| crystal | symmetry | functional | remark | speed of sound (longitudinal, polycrystalline) [km s⁻¹] | shear sound speed (polycrystalline) [km s⁻¹] | θD^el [K] | expt. |
|---|---|---|---|---|---|---|---|
| Sc6Bi3TeS2 | C2/m | DFT-PBEsol | - | 4.435 | 2.482 | 291.3 | - |
| BaMn2Bi2 | P21/m | DFT-PBEsol | not the ground state | 2.973 | 1.673 | 185.4 | BaMn2Bi2 (ThCr2Si2-type tetragonal, I4/mmm): Debye temperature = 165 K (single crystal, calorimetric, relaxation calorimetry) |
| GdPd2Ge2 | No. 69 | DFT-r2SCAN | - | 4.351 | 2.099 | 266.0 | - |
| Hf2Rh6C | Fm-3m | PET-OMAD-S (machine-learned potential) | - | 5.215 | 2.744 | 380.4 | - |
| Ni3AgCu4 | Pmm2 | DFT-PBEsol | - | 5.290 | 2.634 | 388.6 | - |
| TaRh3 | No. 166 | MACE-MPA-0 (machine-learned potential) | - | 5.951 | 3.324 | 448.0 | - |
| Ni3Pt3Al2 | No. 69 | DFT-r2SCAN | - | 5.289 | 2.880 | 406.7 | - |
| Ag7CuAu | Cm | DFT-PBEsol | - | 3.830 | 1.664 | 221.4 | - |
| cubic inverse perovskite Ca3SiO | - | DFT-PBEsol | - | 7.151 | 4.485 | 539.1 | - |
| FeSeS | No. 198 | PET-OMat-S (machine-learned potential) | - | 6.611 | 4.067 | 548.2 | - |
| ZrRhAs | F-43m | DFT-HSE06 | - | 5.640 | 2.898 | 366.1 | - |
| Ti3SnC | Pm-3m | MACE-MPA-0 (machine-learned potential) | - | 6.135 | 3.391 | 456.1 | - |
| fluorite-type RaF2 | - | HISS | - | 3.594 | 1.869 | 223.4 | - |
| half-Heusler TiIrAs | No. 216 | DFT-PBEsol | - | 5.164 | 2.538 | 330.6 | - |
| Ra2YMoO6 | No. 225 | PET-MAD-S 1.6 (machine-learned potential) | - | 5.062 | 2.828 | 377.1 | - |
| zinc-blende MgSe | - | DFT-HSE06 | - | 4.731 | 2.324 | 261.4 | - |
| SrLa3Pd4As4 | No. 12 | DFT-PBEsol | - | 4.349 | 2.250 | 267.9 | - |
| Y6NiSiGe | No. 174 | DFT-PBEsol | - | 4.408 | 2.284 | 264.6 | - |
| YMn3Al3GaO12 | No. 148 | DFT-r2SCAN | not the ground state | 8.837 | 5.093 | 798.1 | - |
| bcc Nb | - | PET-OMAD-S (machine-learned potential) | - | 4.486 | 1.589 | 206.8 | longitudinal speed of sound = 4.92 km/s (polycrystal, 293 K), transverse speed of sound = 2100 m/s, or 2.1 km/s (bcc), Debye temperature = 277 K (low-temperature limit) |
| Co2Pt6Ni | No. 69 | DFT-PBEsol | - | 4.777 | 2.493 | 347.4 | - |
| Ti4C2SnPb | No. 10 | HSE12s | - | 5.582 | 3.020 | 405.9 | - |
| normal spinel MgGa2O4 | - | SevenNet-l3i5 (machine-learned potential) | - | 7.135 | 3.750 | 565.0 | - |
| NaLa2TlSe3S | No. 6 | DFT-PBEsol | - | 3.434 | 1.905 | 205.8 | - |